## HfTi3Ge2Si6 (P2), +1.5% biaxial strain in the (001) plane, other dimensions held
MACE-MPA-0 (machine-learned potential) results
energy relative to the unstrained cell: 6.895 meV/atom
mean in-plane stress, positive in tension: 4.655 GPa

## Hf2Ti3VN6 (Cm)
DFT (PBE) results
remark: doubtful: it includes the strain energy of another functional's geometry
energy of formation: -1.8 eV/atom

## rock-salt InN (Fm-3m), +1.5% uniaxial strain along [001]
DFT-LDA results
energy relative to the unstrained cell: 1.762 meV/atom
uniaxial stress, positive in tension: 3.147 GPa

## AlZr2 (I4/mcm)
DFT (PBEsol) results
density of states within about 0.2 eV of the Fermi level: 1.092 states/eV per atom

## CdMgS2 (I-42d)
DFT-LDA results
shear modulus (Hill average): 18.72 GPa
Young's modulus (Hill average): 51.46 GPa
elastic constant C11: 81.32 GPa
elastic constant C12: 60.82 GPa
elastic constant C13: 61.38 GPa

## Pb2ZrTiO6 (I4/m)
DFT (PBEsol) results
lowest optical phonon at the zone centre (negative if imaginary): -72.90 cm⁻¹
mean electronic relative permittivity: 7.588
long-wavelength refractive index (mean over directions): 2.755
birefringence (extraordinary less ordinary index): 0.022
observed: PbZr0.5Ti0.5O3 (alloy, P4mm): refractive index = 2.54 (film, ellipsometry at 633 nm); PbZr0.5Ti0.5O3 (perovskite, P4mm): electronic permittivity = 5.64 (film, spectroscopic ellipsometry)

## GaIn3Te2Se2 (P3m1), +1% uniaxial strain along [1-100]
PBE+D3(BJ) results
lattice constant a: 4.132 Å
lattice constant c: 16.85 Å
density: 5.547 g/cm³
mean distance to the nearest neighbour: 2.678 Å
shortest distance from Ga to its first shell of neighbours: 2.607 Å
longest distance from Ga to its first shell of neighbours: 2.699 Å

## Cd2Sn2AsP3 (Cm)
PET-OMAD-S (machine-learned potential) results
shear modulus (Hill average): 27.09 GPa
Young's modulus (Hill average): 70.47 GPa
highest zone-centre vibration of the computed cell: 341.9 cm⁻¹
energy relative to the C2 order: 26.05 meV/atom
Poisson's ratio (Hill average): 0.301
longitudinal speed of sound in a polycrystal: 4.332 km/s

## GeHf5N8 (I-4)
hybrid DFT (HSE06) results
calculated band gap: 2.9 eV

## ZnSc2Se4 (I-42m), on the lattice of ZnIn2Se4
DFT (PBE) results
calculated smallest direct gap: 1.998 eV
observed: unstrained ZnSc2Se4 (Fd-3m): band gap = 1.35 eV (powder, diffuse reflectance)

## W2Se3Te (P3m1)
PBE+D3(BJ) results
hole mass (harmonic mean over directions): 0.956 m_e

## FeBiLaScO6 (R3), +2.4% biaxial strain in the (0001) plane
DFT (PBEsol) results
volume: 13 Å³/atom

## NbHfSr2O6 (P4/mmm)
DFT (PBEsol) results
density: 6.720 g/cm³
mean distance to the nearest neighbour: 2.190 Å
lattice constant a: 4.059 Å
lattice constant c: 8.141 Å
mean distance from the Sr site to its 12 nearest neighbours: 2.873 Å

## Si (P63/mmc)
DFT-LDA results
density of states within about 0.2 eV of the Fermi level: 0.401 states/eV per atom

## Ge2SSe, atomically thin sheet, +2.4% biaxial strain in its plane
revTPSS results
electron affinity: 3.5 eV

## Mn4V3BaO12 (P1)
PBE+U results
largest spin moment on one atom: 4.540 μB

## Ca5OTe4 (I4/mmm)
PBE+D3 results
calculated band gap: 1.2 eV

## BiAuCu2 (F-43m)
DFT (PBEsol) results
energy of formation: 0.3 eV/atom

## alpha-Ga, +1.2% biaxial strain in the (100) plane
DFT (PBE) results
lattice constant a: 4.565 Å
lattice constant b: 7.851 Å
lattice constant c: 4.630 Å
density: 5.581 g/cm³
mean distance to the nearest neighbour: 2.558 Å
shortest distance from Ga to its first shell of neighbours: 2.558 Å
observed: Ga (A11, Cmce): a = 4.52 Å (293 K, on the paper's own axes); unstrained Ga (face-centred orthorhombic, Cmce): density = 5.91 g/cm³ (293 K)

## SnPbSrBaO6 (I-4)
HSE06@PBE results
calculated smallest direct gap: 1.342 eV

## Ga2PAs (P3m1)
DFT-LDA results
volume: 21 Å³/atom

## Pb5STe4 (I4/mmm), +1% biaxial strain in the (001) plane
DFT (PBEsol) results
mean electron mass: 0.17 m_e

## SnSi4 (Cm), -1.2% biaxial strain in the (001) plane
DFT (PBEsol) results
longest distance from Sn to its first shell of neighbours: 2.587 Å
strain normal to the (001) plane: 0.578 %

## NiSi2 (Fm-3m), -1% uniaxial strain along [111]
DFT-LDA results
remark: without LO-TO splitting
top optical phonon: 352 cm-1

## L12 Au3Pd (Pm-3m)
DFT (PBEsol) results
remark: doubtful
mean Fermi velocity: 9.078 10⁵ m/s

## MnCuRbN2 (P-4m2)
r²SCAN+rVV10 results
density of states within about 0.2 eV of the Fermi level: 0.334 states/eV per atom
spin polarisation near the Fermi level: 99.99 %
largest spin moment on one atom: 3.397 μB

## rhombohedral LaAlO3 (R-3c)
DFT (PBE) results
calculated smallest direct gap: 3.986 eV
observed: band gap = 5.5 eV (rhombohedral perovskite, single crystal, 300 K, VUV optical absorption)

## NbZrCN (P4/mmm)
WC results
volume: 12 Å³/atom

## TiZrHf2Ba4O12 (I4mm)
DFT (PBE) results
lattice constant a: 8.336 Å
lattice constant c: 8.351 Å
density: 7.081 g/cm³
mean distance to the nearest neighbour: 2.221 Å
shortest distance from Ti to its first shell of neighbours: 1.924 Å
longest distance from Ti to its first shell of neighbours: 2.124 Å

## cubic WO3
DFT (r2SCAN) results
density: 6.973 g/cm³
mean distance to the nearest neighbour: 1.904 Å
lattice constant a: 3.808 Å
shortest distance from W to another atom: 1.904 Å
observed: a = 3.772 Å (powder); WO3 (P21/c): density = 7.27 g/cm³ (X-ray density)

## SrAl2ZrO6 (P4/mmm)
GW (G₀W₀@PBEsol) results
calculated band gap: 3.2 eV

## Sr2TiPbO6 (Amm2)
MS2 results
calculated band gap: 1.1 eV